Calculated properties

* La4HfTi3O14 (R-3m), -3.6% biaxial strain in the (0001) plane: r2SCAN0 calculated lowest direct band-gap energy E$_{dir}$ 5.621 eV
* EuCo₂As₂ (I4/mmm): r2SCAN magnetization M 1.8 Bohr magnetons per atom [experimental value: saturation moment per atom = 1.408 μB (body-centered tetragonal ThCr2Si2 type, 2 K, high-field magnetization)]
* anti-Ruddlesden-Popper Sr$_{4}$P$_{2}$O (I4/mmm): SevenNet-l3i5+D3(BJ) (machine-learned potential) atomic volume 26 Å3/atom
* cubic TiO$_{2}$ (Fd$\bar{3}$m), +3% biaxial strain parallel to (001): PBE strain energy 8.292 meV per atom, mean biaxial stress (tension positive) 1.860 GPa